When Ir1 Mg1 Sn2 (Cmcm) (+1.5% uniaxial strain along [001]) is calculated with r2SCAN, the mean atomic volume is 20.5 Å³ per atom. We ran MACE-MPA-0+D3(BJ) (machine-learned potential) on Ag4 Ge2 Hg1 S7 (Cc) and found that its mean atomic volume is 22.2 Å³ per atom. In the lab, it shows a volume of 22.32 Å³/atom (diffraction). When alpha-alane is calculated with LDA, the mean atomic volume is 7.7 Å³ per atom. In the lab, AlH3 (Pnnm) shows a volume of 9.52 Å³/atom (293 K, diffraction). We ran r2SCAN on Ga5 N4 P1 (I-4m2) (+1% biaxial strain in the (001) plane) and found that its mean atomic volume is 13.0 Å³ per atom. We ran vdW-DF2 on Ag1 Br6 Cu1 (P312) and found that its mean atomic volume is 28.7 Å³ per atom. We ran vdW-DF2 on Ag2 Pb1 Sn1 Te4 (Fmm2) and found that its mean atomic volume is 40.8 Å³ per atom. When As1 P3 Pd2 Sr1 (Imm2) (+1.6% biaxial strain in the (010) plane) is calculated with PET-OMat-S (machine-learned potential), the mean atomic volume is 21.1 Å³ per atom. When In1 La2 Mg1 Ni1 (P4/mmm) is calculated with HSE06, the mean atomic volume is 28.2 Å³ per atom. We ran PBEsol on ScNb2O6 (P21/c) and found that its mean atomic volume is 11.7 Å³ per atom. We ran PBEsol on Cu1 Fe2 Mo1 Pt4 (P4/mmm) and found that its mean atomic volume is 13.8 Å³ per atom. When ordered In0.4Ga0.6P (Cm) is calculated with r2SCAN, the mean atomic volume is 22.3 Å³ per atom. We ran rev-vdW-DF2 on rock-salt InSe (Fm-3m) and found that its mean atomic volume is 25.3 Å³ per atom.